Computed values

Ti3Te4 (R-3m) / r2SCAN+rVV10 / mean atomic volume: 25.9 Å³/atom
Ca2MnGeSi2 (Fddd) / PBE / lattice parameter a: 8.356 Å / cell length b: 14.43 Å / lattice constant c: 17.12 Å
tetragonal Ga5NiTaTi (P4/mmm), on the lattice of TiTaNiAl5 / r2SCAN / single-crystal elastic constant C13: 77.26 GPa / single-crystal elastic constant C33: 231.7 GPa / single-crystal elastic constant C44: 70.91 GPa / maximum site-projected spin moment: 0.672 μB / Voigt-Reuss-Hill Poisson ratio ν_VRH: 0.262 / aggregate compressional wave velocity VP: 5.100 km/s
trigonal BrClH2O2PbSr (P3m1), +1.6% uniaxial strain along [11-20], other dimensions held / HSE06+BSE / BSE refractive index at 589 nm: 2.124
hexagonal HLaS (P-6m2), at 12 GPa / PBEsol / directionally averaged hole effective mass (harmonic mean): 0.372 m0
CsCl-type iron monosilicide, +0.5% biaxial strain in the (111) plane / r2SCAN (remark: doubtful: the k-mesh, or the interpolation on it, may be too coarse) / DOS within ~0.2 eV of EF: 0.280 states/eV per atom / average band velocity magnitude at EF: 1.556 10⁵ m/s
BaSrCuO2F2 (Cmcm) / r2SCAN+rVV10 / mean atomic volume: 15.4 Å³/atom
wurtzite indium nitride (P63mc), +0.75% biaxial strain in the (0001) plane / PET-OMat-S (machine-learned potential) / mean atomic volume: 16.2 Å³/atom; vs experiment: unstrained InN (P63mc): volume = 15.39 Å³/atom (diffraction)
cubic perovskite AgF3Ni / HSE06 / crystal density: 5.888 g/cm^3 / avg. NN distance rNN: 2.155 Å / lattice parameter a: 3.980 Å / Ag-site bond length averaged over the 12 nearest neighbours: 2.814 Å; vs experiment: a = 3.936 Å (cubic perovskite)
cubic lanthanum aluminate (Pm-3m), on the lattice of LaGaO3 / r2SCAN / strong optical absorption onset E_onset at 10 μm⁻¹: 4.816 eV / reflectance at 589 nm: 13.18 % / refractive index at 589 nm: 2.140 / optical constant k at λ = 589 nm: 0.000 / refractive index at 193 nm: 2.471 / optical constant k at λ = 193 nm: 0.514; vs experiment: unstrained LaAlO3 (R-3c): refractive index = 2 (at 1240 nm, spectroscopic ellipsometry)
monoclinic I4MgV (P2/m) / PBEsol / maximum site-projected spin moment: 2.671 μB
shandite-type In2Ni3Se2, -1% biaxial strain in the (0001) plane / r2SCAN / out-of-plane strain ε⊥ for the (0001) orientation: 0.817 %
tetragonal Cu2Ga5Ti (I4/mmm), +1% biaxial strain in the (001) plane, other dimensions held / r2SCAN / DOS within ~0.2 eV of EF: 0.284 states/eV per atom / total energy per atom referenced to zero strain: 2.193 meV atom⁻¹ / average in-plane stress (tensile positive): 2.350 GPa
MgScNO (Pbcm) / SevenNet-0 (machine-learned potential) / G_Hill: 58.56 GPa / polycrystalline Young's modulus (Hill): 152.9 GPa / Voigt-Reuss-Hill Poisson ratio ν_VRH: 0.305 / aggregate compressional wave velocity VP: 7.973 km/s / transverse wave speed cT in a polycrystalline solid: 4.220 km/s / Debye temperature ΘD from the average sound velocity: 604.6 K
orthorhombic Al3GaP2Sb2 (Amm2), -1% uniaxial strain along [001] / r2SCAN / mean atomic volume: 24.5 Å³/atom
tetragonal LaSe4V (I41/a) / r2SCAN / formation energy per atom: -1.23 eV per atom